Computed values

| compound | symmetry | system | functional | remark | result | lab value |
|---|---|---|---|---|---|---|
| MgIr2Al | Fm-3m | - | r2SCAN | without LO-TO splitting | ω$_{max}$(Γ) 370 cm⁻¹ | - |
| Ti$_3$SiSe$_8$ | C2/m | - | PET-OMat-S (machine-learned potential) | - | average volume per atom 21.8 A^3/atom | - |
| RbAlO2 | Fd-3m | -1.6% biaxial strain in the (111) plane | HSE06@PBE | - | theoretical minimum vertical band gap 5.114 eV | - |
| intermetallic Fe$_2$Ni$_3$Ag$_3$ | P4mm | - | PBEsol | - | N(E) within ~0.2 eV of E$_F$ 1.157 states/eV per atom; maximum local spin moment 3.153 μ_B | - |
| Mn6InZnN2 | P4/mmm | - | LDA | - | average volume per atom 10.5 A^3/atom | - |
| Cu$_2$ZrP$_2$ (copper zirconium phosphide) | P$\bar{3}$m1 | ε = +2.4% along [0001], all other strain components zero | r2SCAN | - | theoretical VBM–CBM gap 0.00 eV | - |
| Ga$_6$NP$_5$ | C222 | (001)-plane biaxial strain: +2.4%, cell clamped out of plane | PW91 | - | m$_e$* 0.07 m0 | - |
| InAg7O4 | C2/m | +1.5% biaxial strain in the (001) plane | PBEsol | doubtful: the average over energy may be far from the value at the Fermi level itself, and can even change the other way | N(E) within ~0.4 eV of E$_F$ 0.095 states/eV per atom | - |
| Ba2TiPbO6 | P4/mmm | - | PBE | - | theoretical VBM–CBM gap 0.53 eV | - |
| intermetallic ScGd | Pm$\bar{3}$m | - | r2SCAN | not the ground state | average volume per atom 28.7 A^3/atom | - |
| klockmannite CuSe | P6$_3$/mmc | - | PBE | - | ΔH$_f$ -0.12 eV per atom | formation enthalpy -39.6 kJ/mol (at 298 K, by calorimetry) |
| Sr$_4$MgV$_3$O$_{12}$ (strontium magnesium vanadium oxide) | P1 | - | r2SCAN | - | magnetic moment 0.05 μB/atom | - |
| CdCrMnO$_4$ (cadmium chromium manganese oxide) | C2/c | shear strain of +5.4% between the [100] and [010] directions | PBEsol | - | nearest-neighbor distance averaged over all atoms 1.962 Å; shortest O–X distance (X in the first shell) 1.889 Å; longest O–X distance (X = first-shell neighbor) 2.245 Å | - |
| Bi4CrMo | C2, #5 | uniaxial [001] strain of +3% | PBEsol | - | average volume per atom 25.6 A^3/atom | - |
| InGa$_3$S$_4$ (indium gallium sulfide) | P3m1 | - | PET-OMat-S+D3(BJ) (machine-learned potential) | - | average volume per atom 22.5 A^3/atom | - |
| CuPb$_2$B$_2$O$_6$ | R$\bar{3}$m | under 12 GPa pressure | PW91 | - | magnetic moment 0.09 μB/atom | - |
| ZnMg$_3$Si$_2$O$_8$ | R$\bar{3}$m | (0001)-plane biaxial strain: +2.4%, cell clamped out of plane | PBEsol | - | theoretical minimum vertical band gap 2.945 eV | - |
| FeNiB$_2$ (iron nickel boride) | I$\bar{4}$m2 | (110) in-plane biaxial strain of -1.5% | MACE-MPA-0 (machine-learned potential) | - | total energy per atom referenced to zero strain 5.406 meV atom⁻¹; ⟨σ$_∥$⟩ (tension positive) -7.656 GPa | - |
| ZrHf$_3$O$_8$ (zirconium hafnium oxide) | Cmmm | - | B3LYP | - | theoretical minimum vertical band gap 5.759 eV | - |
| EuNi2Ge2 | I4/mmm | - | PBE | - | a-axis length 4.135 Å; lattice parameter c 10.06 Å; density ρ 8.008 g/cm^3; nearest-neighbor distance averaged over all atoms 2.545 Å; shortest Eu–X distance (X in the first shell) 3.217 Å; longest Eu–X distance (X = first-shell neighbor) 3.255 Å | a = 4.14, c = 10.1 Å (CeGa2Al2 (BaAl4) type, X-ray diffraction) |
| Na$_3$AsSe$_4$ | P$\bar{4}$2$_1$c | (001) in-plane biaxial strain of +1.5% | PBEsol | - | average volume per atom 24.6 A^3/atom | - |
| ZrSn3S4Se4 | P3m1 | +2.4% biaxial strain in the (0001) plane | HSEsol | - | theoretical minimum vertical band gap 1.394 eV | - |
| NaSr2AsI2 | P-6m2 | - | rSCAN | - | average volume per atom 35.9 A^3/atom | - |
| Cu$_2$GaAlO$_4$ (copper gallium aluminum oxide) | Pc | - | PBEsol | - | average volume per atom 11.3 A^3/atom | - |